Within r2SCAN+rVV10 with HSE06 band edges, I4/mmm In(101) on P63/mmc WS2(0001) (remark: this method failed a lab check: a barrier's change between two metals on one substrate) is found to have an n-SBH of 0.408 eV and a p-SBH of 1.10 eV.
rhombohedral HfTaC₂ in No. 166 was studied in r²SCAN, where its rigidity modulus equals 220 GPa and its Young's modulus (Y) equals 529 GPa. Measurements on HfTaC2 (alloy, Fm-3m) find a Young's modulus of 523.8 GPa.
Within r²SCAN, a (021)-oriented orthorhombic Zr₃P surface in No. 62 is found to have a surface energy γ of 1.91 J/m^2.
GaAs0.3125Sb0.6875/In0.1875Al0.75Ga0.0625As on In0.232Ga0.768As(001) was studied in HSE06 with spin–orbit coupling, where its conduction band offset ΔEc (positive if lower in GaAs₀.₃₁₂₅Sb₀.₆₈₇₅) equals 0.0165 eV, its valence band offset ΔEv (positive if lower in In₀.₁₈₇₅Al₀.₇₅Ga₀.₀₆₂₅As) equals 1.18 eV, its calculated bandgap of GaAs₀.₃₁₂₅Sb₀.₆₈₇₅ equals 0.731 eV and its calculated bandgap of In₀.₁₈₇₅Al₀.₇₅Ga₀.₀₆₂₅As equals 1.93 eV.